DFT results

formula, space group, theory, result, experiment
α-MnS, -, BLYP, cell length a 5.241 Å, a = 5.225 Å (NaCl-type)
CuNb3O8, P21/c, r²SCAN0, cell length a 7.520 Å; unit-cell edge length b 5.025 Å; lattice parameter c 15.355 Å; lattice parameter β 107.21 deg, "a = 7.536 Å (powder X-ray diffraction, on the paper's own axes)"
Ti2SnC MAX phase, -, revPBE+D3, cell length a 3.114 Å; lattice parameter c 13.551 Å, "a = 3.163, c = 13.675 Å"
scheelite-type CaWO4, -, r²SCANh, cell length a 5.233 Å; lattice parameter c 11.321 Å, "a = 5.24, c = 11.374 Å (scheelite, 298 K, recovered after high-pressure laser heating, powder XRD)"
tetragonal Ni3P, -, r²SCAN0, cell length a 8.912 Å; lattice parameter c 4.279 Å, "a = 8.955 Å (Ni3P type, 298 K, powder XRD)"
D022 NbAl3, -, HSEsol, cell length a 3.809 Å; lattice parameter c 8.541 Å, "a = 3.845, c = 8.601 Å (diffraction)"
CaAl4O7, C2/c, revPBE+D3, cell length a 12.827 Å; unit-cell edge length b 8.911 Å; lattice parameter c 5.463 Å; lattice parameter β 105.68 deg, "a = 12.894, b = 8.89, c = 5.449 Å (powder, X-ray diffraction, on the paper's own axes)"
orthorhombic La3Ni, Pnma, HSEsol, cell length a 7.047 Å; unit-cell edge length b 10.153 Å; lattice parameter c 6.603 Å, -
cubic Ba, Im-3m, optB86b-vdW, cell length a 4.893 Å, "a = 5.04 Å (bcc, 298 K)"
tetragonal CsO2, I4/mmm, optB86b-vdW, cell length a 4.339 Å; lattice parameter c 7.243 Å, "a = 6.25 Å (C11, CaC2 type, face-centred tetragonal cell)"
cubic Cd4As2I3, Pa-3, LAK, cell length a 13.444 Å, "a = 12.993 Å (single crystal, X-ray diffraction)"
monoclinic Ba6SbB3S12, P21/c, PBE+D3, cell length a 12.838 Å; unit-cell edge length b 20.983 Å; lattice parameter c 8.314 Å; lattice parameter β 101.52 deg, -
AlB2-type VB2, P6/mmm, rev-vdW-DF2, cell length a 2.989 Å; lattice parameter c 3.019 Å, "a = 2.998, c = 3.057 Å (AlB2 type)"
δ-MoN, P63mc, vdW-DF-cx, cell length a 5.697 Å; lattice parameter c 5.639 Å, "a = 5.725, c = 5.608 Å (hexagonal, N superlattice)"
ErPt2 Laves phase, -, revPBE, cell length a 7.696 Å, a = 7.575 Å (diffraction)
tetragonal V5Si3, I4/mcm, OFR2, cell length a 9.323 Å; lattice parameter c 4.685 Å, "a = 9.428, c = 4.756 Å (tetragonal, W5Si3 type, high-temperature phase)"
tetragonal HfAg, P4/nmm, r²SCAN-L, cell length a 3.429 Å; lattice parameter c 6.655 Å, -
B2 RuAl, -, optB86b-vdW, cell length a 2.990 Å, a = 2.992 Å (diffraction)
dolerophanite (Cu2O(SO4)), -, revTPSS, cell length a 9.437 Å; unit-cell edge length b 6.339 Å; lattice parameter c 7.778 Å; lattice parameter β 123.13 deg, "a = 9.355, b = 6.312, c = 7.628 Å (monoclinic dolerophanite, C2/m setting, x-ray diffraction, on the paper's own axes)"
xenotime YPO4, I41/amd, r²SCAN+rVV10, cell length a 6.876 Å; lattice parameter c 6.020 Å, "a = 6.885, c = 5.982 Å"
orthorhombic RbSb, P212121, PBE0, cell length a 7.233 Å; unit-cell edge length b 7.472 Å; lattice parameter c 12.933 Å, "a = 7.197, b = 7.315, c = 12.815 Å (diffraction, on the paper's own axes)"
pyrite-type OsSe2, -, r²SCAN0, cell length a 5.928 Å, a = 5.945 Å (pyrite type)
orthorhombic K3Cu3Th2S7, Cmcm, r2SCAN, cell length a 4.057 Å; unit-cell edge length b 14.172 Å; lattice parameter c 24.698 Å, -
braunite Mn7SiO12, -, r²SCAN+U, cell length a 9.469 Å; lattice parameter c 18.760 Å, "a = 9.432, c = 18.703 Å (cell quoted from de Villiers)"